Formula & Space group & System & Method & Remark & Result & lab value \\
\hline
Sc4C3 & I-43d & - & HSE06, on the structure from r²SCAN & - & high-frequency dielectric constant (HSE06) 13.61 & - \\
Ca5ZnO6 & C2/m & - & Slack's formula on r²SCAN's elastic constants & - & lattice thermal conductivity estimated with the Slack equation at 300 K 12.6 W/mK & - \\
AgInTe2 & I-42d & - & Boltzmann equation in r²SCAN+rVV10 & - & proportion of κ$_L$ due to wave-like phonon tunnelling at 300 K (Boltzmann equation, r2SCAN) 5.93 %; κ$_{ph}$ anisotropy ratio (max/min, 300 K, r2SCAN-BTE) 1.11; lowest principal lattice thermal conductivity at 300 K from the phonon Boltzmann equation with r2SCAN force constants 1.50 W/mK; mean relative phonon linewidth at 300 K (BTE, r2SCAN) 5.00 %; direction-averaged lattice thermal conductivity κ$_L$ at 300 K from dispersion-corrected r2SCAN 1.56 W/mK & thermal conductivity = 2.05 W/(m K) (polycrystal, 295 K, laser flash) \\
Mg4Nb2O9 & P-3c1 & - & HSE06 hybrid DFT & - & phonon thermal conductivity along a at 300 K from the BTE with HSE06 force constants 6.92 W/mK; lattice thermal conductivity κ$_b$ at 300 K from HSE06 BTE calculations 6.92 W/mK; BTE-predicted c-direction phonon thermal conductivity κ$_{ph}$ at 300 K in HSE06 7.47 W/mK; HSE06 BTE mean free path Λ$_{50}$ at 50% thermal conductivity accumulation at 300 K 41.1 nm; average lattice thermal conductivity without isotope scattering at 300 K from the Boltzmann transport equation using HSE06 7.16 W/mK; 4ph share of the total scattering rate of heat-carrying phonons at 300 K (HSE06 phonon BTE) 5.8 % & - \\
Fe2MnGe & Fm-3m & - & r2SCAN meta-GGA & - & net magnetization 0.00 μB per atom & Fe2MnGe (alloy, P63/mmc): saturation moment per atom = 1.275 μB (10 K, SQUID magnetometry up to 5 T) \\
BaBe3O4 & P-62c & - & HSE06 hybrid DFT & - & formation energy -2.81 eV/atom & - \\
tetragonal Mn$_2$NbNi$_9$ & P4/mmm, No. 123 & - & r2SCAN meta-GGA & the magnetic order is undecided & maximum on-site magnetic moment 3.56 μB; J$_s$ 0.94 T; absolute spin polarisation at the Fermi level 38 %; E(lowest non-FM order) − E(FM) 2 meV per magnetic atom & - \\
tetragonal CdMg$_2$S$_4$Zn & I$\bar{4}$2m, No. 121 & - & r²SCAN+rVV10 & - & bulk elastic modulus 66 GPa & - \\
rhombohedral CuF$_6$Tl & R$\bar{3}$, No. 148 & temperature: 300 & Boltzmann equation in the hybrid HSE06 & - & mean fractional phonon linewidth ⟨Γ/ω⟩ at T = 300 K from HSE06 3.8 %; fractional contribution of the wave-like channel to κ$_{ph}$ at T = 300 K (BTE, HSE06 force constants) 6.41 % & - \\
CaAl2O4 & P21 & - & HSEsol & - & formation energy -3.22 eV/atom & CaAl2O4 (P21/c): formation enthalpy = -2326.3 kJ/mol (298.15 K) \\
orthorhombic O$_5$Pb$_3$Ti & Pmm2, No. 25 & - & r²SCAN+rVV10 & - & volume 15.9 Å^3/atom & - \\
monoclinic AlBBaO$_4$ & C2/c, No. 15 & no spin & r2SCAN meta-GGA & - & density ρ 3.74 g/cm3; atomisation energy per atom 6.42 eV/atom & - \\
monoclinic InO$_8$Se$_2$V & Pm, No. 6 & - & r²SCAN+rVV10 & - & volume 13.6 Å^3/atom & volume = 13.89 Å³/atom (200 K, diffraction) \\
Sc4TaRu5 & P4/mmm & (111) surface & r2SCAN meta-GGA & - & workfunction 4.02 eV & - \\
monoclinic CuNbTe$_2$ & P2$_1$/m, No. 11 & - & r²SCAN+rVV10 & - & net magnetization 0.00 μB per atom & - \\
monoclinic AsBeGeP (130) surface & Cc, No. 9 & - & r²SCAN+rVV10 & - & γ$_{surf}$ 1.24 J/m² & - \\